{"compound": "(110)-oriented NaCl-type CsF surface", "system": "film 17.1 angstroms in thickness", "method": "RPBE", "electron affinity χ [eV]": 0.87}
{"compound": "(11-20)-oriented ordered CdSe0.5Te0.5 surface", "space_group": "P3m1", "system": "film 6.7 angstroms in thickness", "method": "PBE", "electron affinity χ [eV]": 3.84}
{"compound": "ordered Cd0.5Zn0.5Te", "system": "(110)-oriented film, thickness ≈ 9 Å, S substituted for the outermost Te", "method": "PBE+D3(BJ)", "electron affinity χ [eV]": 4.38}
{"compound": "(110)-oriented zinc-blende GaP surface", "space_group": "F-43m", "system": "film 7.8 angstroms in thickness", "experiment": "electron affinity 3.74 eV ((110) face, photoemission ionisation energy less the band gap)", "method": "WC", "electron affinity χ [eV]": 4.08}
{"compound": "(110)-oriented B1 BaS surface", "system": "film 9.1 angstroms in thickness", "experiment": "BaS (cubic, Fm-3m): electron affinity 0.84 eV (800 K)", "method": "HSE06", "electron affinity χ [eV]": 1.43}
{"compound": "LiAlS2", "space_group": "R3m", "system": "(11-20) surface, 11.3 Å film", "method": "vdW-DF-cx", "electron affinity χ [eV]": 3.70}
{"compound": "(100)-oriented orthorhombic ZnSiN2 surface", "space_group": "Pna21", "system": "film 7.9 angstroms in thickness", "method": "PBEsol", "electron affinity χ [eV]": 3.57}
{"compound": "(100)-oriented Ba2SnPbO6 surface", "space_group": "I4/m", "system": "film 11.8 angstroms in thickness", "method": "r²SCAN", "electron affinity χ [eV]": 5.54}
{"compound": "(010)-oriented TaVO5 surface", "space_group": "P21/m", "system": "film 5.6 angstroms in thickness", "method": "r²SCAN", "electron affinity χ [eV]": 4.80}
{"compound": "ordered W0.5Mo0.5Te0.5S1.5", "system": "2D sheet", "method": "rSCAN", "remark": "doubtful", "electron affinity χ [eV]": 5.73}
{"compound": "SnPbS2", "space_group": "P4/mmm", "system": "(110) surface, 8.8 Å film", "method": "HSE06", "electron affinity χ [eV]": 3.31}
{"compound": "(11-20)-oriented ordered In0.6Ga0.4As0.6Sb0.4 surface", "space_group": "R3m", "system": "film 6.6 angstroms in thickness", "method": "PBE", "electron affinity χ [eV]": 4.41}
{"compound": "(11-20)-oriented ZnGeN2 surface", "space_group": "R3m", "system": "film 8.1 angstroms in thickness", "method": "r²SCAN", "electron affinity χ [eV]": 4.93}
{"compound": "(110)-oriented ordered In0.5Al0.5N surface", "space_group": "I-42d", "system": "film 6.7 angstroms in thickness", "method": "PBE0@PBE", "electron affinity χ [eV]": 3.80}
{"compound": "cinnabar (HgS)", "system": "(10-10)-oriented surface, film 4.8 angstroms in thickness", "method": "PBEsol", "remark": "doubtful: a label or description may not fit the structure that was computed", "electron affinity χ [eV]": 4.63}
{"compound": "ZrSiO4", "system": "(001) film, about 8 Å thick, with S for the outermost O", "method": "HSE06@PBE", "electron affinity χ [eV]": 4.06}